Calculated properties

1. Rb$_3$NiH$_6$ (Fm$\bar{3}$m): GGA-PBEsol incompressibility 20 GPa
2. C$_{10}$H$_6$Br$_6$N$_2$O$_2$ (P$\bar{1}$): rVV10 lowest optical-branch frequency at the BZ center (negative for an imaginary mode) 26.87 cm-1
3. MnAl$_2$TiO$_6$ (R3): r2SCAN+rVV10 (remark: not the ground state) volume 9.4 Å^3/atom
4. BaCu$_2$O$_2$ (I4$_1$/amd), +3% biaxial strain in the (110) plane, other dimensions held: HSE average nearest-neighbor distance 2.034 angstrom, shortest bond length from O to its first coordination sphere 1.857 angstrom, largest O–ligand distance in the first coordination shell 1.857 angstrom
5. Mg$_2$MnPN$_4$ (Fmm2): r2SCAN-L total magnetic moment per atom 0.00 μ_B/atom
6. V$_3$SnO$_8$ (P2), +0.75% biaxial strain in the (100) plane: MACE-MPA-0 (machine-learned potential) strain energy 0.911 meV per atom, mean in-plane normal stress in the tension-positive convention 1.801 GPa
7. MoCo$_2$NiSi$_5$ (Cm): GGA-PBEsol formation enthalpy -0.47 eV per atom
8. Ti$_5$Pt$_3$Ni$_2$Ge$_5$ (C2), at 5 GPa: r²SCAN volume 16.0 Å^3/atom
9. ScAgO$_2$ (P6$_3$/mmc): Hartree-Fock calculated band gap 11.51 eV [experiment: ScAgO2 (R-3m): optical gap = 3.8 eV (powder, diffuse reflectance)]
10. Cd$_6$ZnTe$_7$ (R3m): GGA-PBEsol volume 33.4 Å^3/atom
11. TiPo (P6$_3$/mmc): optB88-vdW average DOS within approximately ±0.2 eV of the Fermi level 0.875 states/eV per atom, mean Fermi speed 1.890 10⁵ m/s
12. thortveitite-type Lu$_2$Si$_2$O$_7$, at 4.5 GPa: Hartree-Fock calculated minimum vertical band gap 15.13 eV [experiment: Lu2Si2O7 (C2/m) at ambient pressure: optical gap = 7.15 eV (10 K, exciton peak in synchrotron VUV luminescence excitation)]
13. V$_8$Pt (I4/mmm): GGA-PBEsol formation enthalpy -0.21 eV per atom
14. Nb$_2$Rh$_2$AlSb (I$\bar{4}$2d): HSE elastic stiffness constant C$_{33}$ 269.1 GPa, elastic stiffness constant C$_{44}$ 86.37 GPa, ν (Hill average) 0.307, longitudinal acoustic velocity (polycrystalline average) 5.928 km s⁻¹, transverse elastic wave velocity in the polycrystal 3.125 km s⁻¹, Debye characteristic temperature from elastic data 394.1 K
15. Cu$_4$AgAl (C2/m): HSE formation enthalpy -0.07 eV per atom
16. Hf$_3$Ga$_5$ (Pmmm): SCAN (remark: doubtful: it includes the strain energy of another functional's geometry) formation enthalpy -0.51 eV per atom
17. Li$_2$Pb$_2$Se$_3$ (C2/m): GGA-PBEsol incompressibility 23 GPa
18. cubic perovskite CsMnCl$_3$, +3% biaxial strain in the (001) plane, other dimensions held: HLE17 total magnetic moment per atom 0.00 μ_B/atom
19. Li$_2$MnTeO$_6$ (R3), spins 120° spiral: GGA-PBEsol largest atomic spin magnetic moment 2.616 μ_B, E − E(FM start) 0.926 meV per Mn atom
20. BaSrAl$_4$O$_8$ (P$\bar{3}$1m): HSE calculated band gap 6.21 eV
21. Ag$_2$HgSnS$_2$Se$_2$ (Fmm2): GGA-PBEsol calculated band gap 0.00 eV
22. SrPdIrAl$_5$ (Imm2): HLE17 average DOS within approximately ±0.2 eV of the Fermi level 0.401 states/eV per atom
23. Cr4FeAl5 (P4/mmm): PBEsol+SOC average DOS within approximately ±0.2 eV of the Fermi level 0.734 states/eV per atom, largest atomic spin magnetic moment 2.463 μ_B, largest orbital moment magnitude on any atom 0.028 μ_B
24. LaNi$_{12}$B$_6$ (R$\bar{3}$m): SevenNet-0 (machine-learned potential) elastic stiffness constant C$_{44}$ 75.53 GPa, ν (Hill average) 0.320, longitudinal acoustic velocity (polycrystalline average) 5.964 km s⁻¹, transverse elastic wave velocity in the polycrystal 3.070 km s⁻¹, Debye characteristic temperature from elastic data 470.4 K
25. Mn$_2$Ir$_4$GaAl (P4/mmm): rVV10 average DOS within approximately ±0.2 eV of the Fermi level 0.653 states/eV per atom, spin polarization around the Fermi energy 95.06 %, largest atomic spin magnetic moment 3.469 μ_B, magnetocrystalline anisotropy energy E$_{MCA}$ (positive favors an easy axis) 0.073 meV per atom, uniaxial magnetocrystalline anisotropy constant K$_u$ (positive for easy axis) 0.823 MJ/m³, m$_L$ (most magnetic element) 0.116 μ_B
26. Ni2Cu (P-3m1), +1.5% biaxial strain in the (0001) plane: AM05 volume 10.8 Å^3/atom
27. ScRh$_5$Sb (P4/mmm): PBEsol+SOC volume 16.0 Å^3/atom
28. CsTaBr$_6$ (C2/m): GGA-PBEsol calculated band gap 1.81 eV
29. CsK$_2$Au$_3$Sb$_2$ (R$\bar{3}$m): WC (remark: without LO-TO splitting) top zone-centre optical mode 192 cm-1
30. Nb2V3Mo2 (R-3m): r2SCAN+SOC average DOS within approximately ±0.2 eV of the Fermi level 1.136 states/eV per atom
31. Mg$_2$Ru$_2$Ga$_3$ (C2/m): PET-OMat-S (machine-learned potential) volume 17.0 Å^3/atom
32. CsCl-type RuAl: PET-OMAD-S (machine-learned potential) G$_{VRH}$ 98.93 GPa, E$_{VRH}$ 255.6 GPa, elastic stiffness constant C$_{11}$ 299.7 GPa, elastic stiffness constant C$_{12}$ 157.2 GPa, elastic stiffness constant C$_{44}$ 123.2 GPa, ν (Hill average) 0.292 [experiment: shear modulus = 106 GPa (polycrystal, experimental column of Table 8), Young's modulus = 267 GPa, Poisson's ratio = 0.28 (polycrystal, experimental column of Table 8)]